Computed values

1. InAl3As4 (space group P-43m, No. 215), temperature: 300: Boltzmann equation in r²SCAN+rVV10 average lattice thermal conductivity at 300 K (r2SCAN+rVV10) 30.4 W/m·K, r2SCAN BTE phonon thermal conductivity κph in the direction of poorest heat conduction at 300 K 30.44 W/m·K, lattice thermal conductivity anisotropy ratio κ_max/κ_min at 300 K (BTE, r2SCAN) 1.00, average relative linewidth ⟨Γ/ω⟩ at 300 K from the r2SCAN phonon Boltzmann equation 0.36 %, ratio of coherence conductivity κc to total lattice thermal conductivity κL at 300 K (BTE with the r2SCAN functional) 0.69 %
2. Cs2AgNbTe4 (space group Fddd, No. 70), temperature: 300: Boltzmann equation in r²SCAN+rVV10 average lattice thermal conductivity at 300 K (r2SCAN+rVV10) 0.48 W/m·K, r2SCAN BTE phonon thermal conductivity κph in the direction of poorest heat conduction at 300 K 0.26 W/m·K, lattice thermal conductivity anisotropy ratio κ_max/κ_min at 300 K (BTE, r2SCAN) 3.02, average relative linewidth ⟨Γ/ω⟩ at 300 K from the r2SCAN phonon Boltzmann equation 4.05 %, ratio of coherence conductivity κc to total lattice thermal conductivity κL at 300 K (BTE with the r2SCAN functional) 17.47 %
3. PtSnS4 (space group R-3m, No. 166), temperature: 300: Boltzmann equation in r²SCAN+rVV10 average lattice thermal conductivity at 300 K (r2SCAN+rVV10) 36.8 W/m·K, r2SCAN BTE phonon thermal conductivity κph in the direction of poorest heat conduction at 300 K 1.50 W/m·K, lattice thermal conductivity anisotropy ratio κ_max/κ_min at 300 K (BTE, r2SCAN) 36.17, average relative linewidth ⟨Γ/ω⟩ at 300 K from the r2SCAN phonon Boltzmann equation 1.00 %, ratio of coherence conductivity κc to total lattice thermal conductivity κL at 300 K (BTE with the r2SCAN functional) 0.00 %
4. CaNiCo2O6 (space group R-3, No. 148), temperature: 300: Boltzmann equation in r²SCAN+rVV10 average lattice thermal conductivity at 300 K (r2SCAN+rVV10) 34.7 W/m·K, r2SCAN BTE phonon thermal conductivity κph in the direction of poorest heat conduction at 300 K 9.17 W/m·K, lattice thermal conductivity anisotropy ratio κ_max/κ_min at 300 K (BTE, r2SCAN) 5.17, average relative linewidth ⟨Γ/ω⟩ at 300 K from the r2SCAN phonon Boltzmann equation 0.46 %, ratio of coherence conductivity κc to total lattice thermal conductivity κL at 300 K (BTE with the r2SCAN functional) 0.65 %
5. chalcopyrite silver gallium selenide, temperature: 300: Boltzmann equation in r²SCAN+rVV10 average lattice thermal conductivity at 300 K (r2SCAN+rVV10) 0.68 W/m·K, r2SCAN BTE phonon thermal conductivity κph in the direction of poorest heat conduction at 300 K 0.62 W/m·K, lattice thermal conductivity anisotropy ratio κ_max/κ_min at 300 K (BTE, r2SCAN) 1.13, average relative linewidth ⟨Γ/ω⟩ at 300 K from the r2SCAN phonon Boltzmann equation 5.55 %, ratio of coherence conductivity κc to total lattice thermal conductivity κL at 300 K (BTE with the r2SCAN functional) 19.72 % [observed: thermal conductivity 1.1 W/(m K) (295 K, earlier value)]
6. AgGaSiTe4 (space group I-4), temperature: 300: Boltzmann equation in r²SCAN+rVV10 average lattice thermal conductivity at 300 K (r2SCAN+rVV10) 2.51 W/m·K, r2SCAN BTE phonon thermal conductivity κph in the direction of poorest heat conduction at 300 K 2.30 W/m·K, lattice thermal conductivity anisotropy ratio κ_max/κ_min at 300 K (BTE, r2SCAN) 1.27, average relative linewidth ⟨Γ/ω⟩ at 300 K from the r2SCAN phonon Boltzmann equation 1.45 %, ratio of coherence conductivity κc to total lattice thermal conductivity κL at 300 K (BTE with the r2SCAN functional) 1.99 %
7. BaGeAs2 (space group I-42d), temperature: 300: Boltzmann equation in r²SCAN+rVV10 average lattice thermal conductivity at 300 K (r2SCAN+rVV10) 0.81 W/m·K, r2SCAN BTE phonon thermal conductivity κph in the direction of poorest heat conduction at 300 K 0.56 W/m·K, lattice thermal conductivity anisotropy ratio κ_max/κ_min at 300 K (BTE, r2SCAN) 1.66, average relative linewidth ⟨Γ/ω⟩ at 300 K from the r2SCAN phonon Boltzmann equation 3.88 %, ratio of coherence conductivity κc to total lattice thermal conductivity κL at 300 K (BTE with the r2SCAN functional) 16.30 %
8. ZnBe2Te3 (space group Cmc21, No. 36), temperature: 300: Boltzmann equation in r²SCAN+rVV10 average lattice thermal conductivity at 300 K (r2SCAN+rVV10) 18.6 W/m·K, r2SCAN BTE phonon thermal conductivity κph in the direction of poorest heat conduction at 300 K 17.57 W/m·K, lattice thermal conductivity anisotropy ratio κ_max/κ_min at 300 K (BTE, r2SCAN) 1.12, average relative linewidth ⟨Γ/ω⟩ at 300 K from the r2SCAN phonon Boltzmann equation 0.59 %, ratio of coherence conductivity κc to total lattice thermal conductivity κL at 300 K (BTE with the r2SCAN functional) 0.64 %
9. NaGaTe2 (space group I4/mcm, No. 140), temperature: 300: Boltzmann equation in r²SCAN+rVV10 average lattice thermal conductivity at 300 K (r2SCAN+rVV10) 1.07 W/m·K, r2SCAN BTE phonon thermal conductivity κph in the direction of poorest heat conduction at 300 K 0.57 W/m·K, lattice thermal conductivity anisotropy ratio κ_max/κ_min at 300 K (BTE, r2SCAN) 3.68, average relative linewidth ⟨Γ/ω⟩ at 300 K from the r2SCAN phonon Boltzmann equation 5.56 %, ratio of coherence conductivity κc to total lattice thermal conductivity κL at 300 K (BTE with the r2SCAN functional) 10.34 %
10. IrSiS (space group P21/c), temperature: 300: Boltzmann equation in r²SCAN+rVV10 average lattice thermal conductivity at 300 K (r2SCAN+rVV10) 33.6 W/m·K, r2SCAN BTE phonon thermal conductivity κph in the direction of poorest heat conduction at 300 K 29.75 W/m·K, lattice thermal conductivity anisotropy ratio κ_max/κ_min at 300 K (BTE, r2SCAN) 1.24, average relative linewidth ⟨Γ/ω⟩ at 300 K from the r2SCAN phonon Boltzmann equation 0.40 %, ratio of coherence conductivity κc to total lattice thermal conductivity κL at 300 K (BTE with the r2SCAN functional) 0.00 %
11. CdIn2SnP4 (space group I-4, No. 82), temperature: 300: Boltzmann equation in r²SCAN+rVV10 average lattice thermal conductivity at 300 K (r2SCAN+rVV10) 25.0 W/m·K, r2SCAN BTE phonon thermal conductivity κph in the direction of poorest heat conduction at 300 K 24.00 W/m·K, lattice thermal conductivity anisotropy ratio κ_max/κ_min at 300 K (BTE, r2SCAN) 1.06, average relative linewidth ⟨Γ/ω⟩ at 300 K from the r2SCAN phonon Boltzmann equation 0.33 %, ratio of coherence conductivity κc to total lattice thermal conductivity κL at 300 K (BTE with the r2SCAN functional) 0.37 %
12. InSnSiAs (space group R3m), temperature: 300: Boltzmann equation in r²SCAN+rVV10 average lattice thermal conductivity at 300 K (r2SCAN+rVV10) 29.4 W/m·K, r2SCAN BTE phonon thermal conductivity κph in the direction of poorest heat conduction at 300 K 28.85 W/m·K, lattice thermal conductivity anisotropy ratio κ_max/κ_min at 300 K (BTE, r2SCAN) 1.03, average relative linewidth ⟨Γ/ω⟩ at 300 K from the r2SCAN phonon Boltzmann equation 0.60 %, ratio of coherence conductivity κc to total lattice thermal conductivity κL at 300 K (BTE with the r2SCAN functional) 0.00 %
13. CuCdBe2AlTe5 (space group P1, No. 1), temperature: 300: Boltzmann equation in r²SCAN+rVV10 average lattice thermal conductivity at 300 K (r2SCAN+rVV10) 7.2 W/m·K, r2SCAN BTE phonon thermal conductivity κph in the direction of poorest heat conduction at 300 K 7.02 W/m·K, lattice thermal conductivity anisotropy ratio κ_max/κ_min at 300 K (BTE, r2SCAN) 1.07, average relative linewidth ⟨Γ/ω⟩ at 300 K from the r2SCAN phonon Boltzmann equation 1.05 %, ratio of coherence conductivity κc to total lattice thermal conductivity κL at 300 K (BTE with the r2SCAN functional) 0.72 %
14. CaCd2Sb2 (space group P-3m1, No. 164), temperature: 300: Boltzmann equation in r²SCAN+rVV10 average lattice thermal conductivity at 300 K (r2SCAN+rVV10) 2.17 W/m·K, r2SCAN BTE phonon thermal conductivity κph in the direction of poorest heat conduction at 300 K 1.77 W/m·K, lattice thermal conductivity anisotropy ratio κ_max/κ_min at 300 K (BTE, r2SCAN) 1.34, average relative linewidth ⟨Γ/ω⟩ at 300 K from the r2SCAN phonon Boltzmann equation 3.60 %, ratio of coherence conductivity κc to total lattice thermal conductivity κL at 300 K (BTE with the r2SCAN functional) 6.00 % [observed: thermal conductivity 1.06 W/(m K) (295 K, less the electrons' part, measured total less a negligible Wiedemann-Franz part)]
15. mercury indium sulfide (space group Fd-3m, No. 227), temperature: 300: Boltzmann equation in r²SCAN+rVV10 average lattice thermal conductivity at 300 K (r2SCAN+rVV10) 1.8 W/m·K, r2SCAN BTE phonon thermal conductivity κph in the direction of poorest heat conduction at 300 K 1.76 W/m·K, lattice thermal conductivity anisotropy ratio κ_max/κ_min at 300 K (BTE, r2SCAN) 1.00, average relative linewidth ⟨Γ/ω⟩ at 300 K from the r2SCAN phonon Boltzmann equation 3.70 %, ratio of coherence conductivity κc to total lattice thermal conductivity κL at 300 K (BTE with the r2SCAN functional) 16.00 %
16. Zn2InPS2 (space group Cmc21, No. 36), temperature: 300: Boltzmann equation in r²SCAN+rVV10 average lattice thermal conductivity at 300 K (r2SCAN+rVV10) 23.3 W/m·K, r2SCAN BTE phonon thermal conductivity κph in the direction of poorest heat conduction at 300 K 22.38 W/m·K, lattice thermal conductivity anisotropy ratio κ_max/κ_min at 300 K (BTE, r2SCAN) 1.07, average relative linewidth ⟨Γ/ω⟩ at 300 K from the r2SCAN phonon Boltzmann equation 1.50 %, ratio of coherence conductivity κc to total lattice thermal conductivity κL at 300 K (BTE with the r2SCAN functional) 1.00 %